{"formula": "Sr(N3)2", "sg": "Fddd", "xc": "hybrid DFT (HSE06)", "calculated least direct gap [eV]": 5.00, "density [g/cm³]": 2.67, "energy above competing phases [meV/atom]": 103, "lab value": "density 2.73 g/cm³"}
{"formula": "Ba2CoReO6", "sg": "Fm-3m", "xc": "r2SCANh", "calculated least direct gap [eV]": 1.20, "density [g/cm³]": 7.79, "energy above competing phases [meV/atom]": -25}
{"formula": "La4Mo2O11", "sg": "P4_2/n", "xc": "hybrid DFT (HSE06)", "calculated least direct gap [eV]": 2.30}
{"formula": "LiHoPd6O8", "sg": "Pm-3", "xc": "hybrid DFT (HSE06)", "remark": "4f levels left out", "calculated least direct gap [eV]": 0.47}
{"formula": "CaCo4(TeO3)4Cl2", "sg": "C2/c", "xc": "HSE06+D3", "calculated least direct gap [eV]": 4.14, "density [g/cm³]": 4.96, "energy above competing phases [meV/atom]": 2}
{"formula": "SrP2", "sg": "Pna2_1", "xc": "hybrid DFT (HSE06)", "calculated least direct gap [eV]": 1.83, "lab value": "SrP2 (P21/c): smallest direct gap 1.5 eV (UV-vis spectroscopy)"}
{"formula": "Mn2FeTi3(PO4)6", "sg": "R3", "xc": "hybrid DFT (HSE06)", "calculated least direct gap [eV]": 1.21, "density [g/cm³]": 3.28, "energy above competing phases [meV/atom]": 13}
{"formula": "zincblende gallium nitride", "xc": "hybrid DFT (HSE06)", "calculated least direct gap [eV]": 3.00, "calculated band gap with spin-orbit coupling [eV]": 3.00, "lab value": "band gap 3.3 eV (cubic), band gap 3.27 eV (zincblende, direct)"}
{"formula": "Lu2Mo4O15", "sg": "P21/c", "xc": "hybrid DFT (HSE06)", "calculated least direct gap [eV]": 4.84}
{"formula": "Sb6O13", "sg": "Imm2", "xc": "hybrid DFT (HSE06)", "calculated least direct gap [eV]": 3.73}
{"formula": "Li2B2S5", "sg": "Cmcm", "xc": "hybrid DFT (HSE06)", "calculated least direct gap [eV]": 3.50}
{"formula": "perovskite potassium zinc fluoride", "xc": "hybrid DFT (HSE06)", "calculated least direct gap [eV]": 8.07}
{"formula": "ordered Hg0.75Cd0.25Te", "sg": "P-43m", "xc": "hybrid DFT (HSE06)", "calculated least direct gap [eV]": 0.33}
{"formula": "SrCaMgP2", "sg": "Cmc2_1", "xc": "hybrid DFT (HSE06)", "calculated least direct gap [eV]": 2.09}
{"formula": "chalcopyrite-type LiPN2", "xc": "hybrid DFT (HSE06)", "calculated least direct gap [eV]": 6.04}
{"formula": "SrIn2O4", "sg": "Pnma", "xc": "hybrid DFT (HSE06)", "calculated least direct gap [eV]": 3.59, "lab value": "band gap 3.8 eV (orthorhombic, powder, UV-vis diffuse reflectance)"}
{"formula": "Mn2Sn3O8", "sg": "P6_3mc", "xc": "hybrid DFT (HSE06)", "calculated least direct gap [eV]": 1.98, "density [g/cm³]": 5.95, "energy above competing phases [meV/atom]": 49}
{"formula": "CsY2CuS4", "sg": "Cmcm", "xc": "hybrid DFT (HSE06)", "calculated least direct gap [eV]": 2.04}
{"formula": "CsAgP2O6", "sg": "P21/c", "xc": "hybrid DFT (HSE06)", "calculated least direct gap [eV]": 4.82, "density [g/cm³]": 3.87, "energy above competing phases [meV/atom]": -10}
{"formula": "anti-Ruddlesden-Popper Ba4Bi2O", "xc": "hybrid DFT (HSE06)", "calculated least direct gap [eV]": 1.05}
{"formula": "Pb3TiO5", "sg": "P21", "xc": "hybrid DFT (HSE06)", "calculated least direct gap [eV]": 3.79}
{"formula": "chalcopyrite silver aluminum telluride", "xc": "hybrid DFT (HSE06)", "calculated least direct gap [eV]": 2.12, "lab value": "band gap 2.35 eV (chalcopyrite)"}
{"formula": "CuRuO4", "sg": "Cmmm", "xc": "hybrid DFT (HSE06)", "calculated least direct gap [eV]": 1.47, "density [g/cm³]": 6.13, "energy above competing phases [meV/atom]": 175}
{"formula": "Ba3(PO4)2", "sg": "R-3m", "xc": "hybrid DFT (HSE06)", "calculated least direct gap [eV]": 7.02, "density [g/cm³]": 5.19, "lab value": "density 5.25 g/cm³"}
{"formula": "BeSnSb2", "sg": "I-42d", "xc": "r2SCAN+rVV10", "calculated least direct gap [eV]": 0.45}
{"formula": "Rh2O3(II)-type alumina", "xc": "hybrid DFT (HSE06)", "calculated least direct gap [eV]": 7.50, "lab value": "Al2O3 (α, R-3c): band gap 8.8 eV (direct)"}
{"formula": "BaInAlTe4", "sg": "P4/nbm", "xc": "hybrid DFT (HSE06)", "calculated least direct gap [eV]": 1.84, "calculated band gap with spin-orbit coupling [eV]": 1.36}
{"formula": "NaTeF5", "sg": "Pnma", "xc": "hybrid DFT (HSE06)", "calculated least direct gap [eV]": 6.88}
{"formula": "InGeTe3", "sg": "P-31m", "xc": "hybrid DFT (HSE06)", "calculated least direct gap [eV]": 1.30}
{"formula": "SrAl2As2O7", "sg": "R-3", "xc": "hybrid DFT (HSE06)", "calculated least direct gap [eV]": 5.76}
{"formula": "RaBiO2I", "sg": "Cmcm", "xc": "hybrid DFT (HSE06)", "calculated least direct gap [eV]": 4.05}
{"formula": "CoV3O8", "sg": "Iba2", "xc": "r2SCAN+U", "calculated least direct gap [eV]": 1.69}